Within GGA-PBEsol, MgZn in P-6m2 (remark: doubtful: it includes the strain energy of another functional's geometry) is found to have a formation energy of 0.02 eV per atom. In the lab, MgZn (phase not stated) shows a formation enthalpy of -17.6 kJ/mol.
Sc3Co2Ge3 in Cmcm (-1% biaxial strain in the (001) plane) was studied in r²SCAN, where its volume equals 16.1 Å³ per atom. In experiments on unstrained Sc3Co2Ge3 (Cmcm), the volume is 16.76 Å³/atom (diffraction).
Within HSE06@PBE, Sn3GeO8 in I-42m (on the lattice of Zr3GeO8) is found to have a calculated band gap of 2.21 eV.
Within GGA-PBE, TaGa3 in I4/mmm is found to have a volume of 16.2 Å³ per atom. Measurements on it find a volume of 16.05 Å³/atom (diffraction).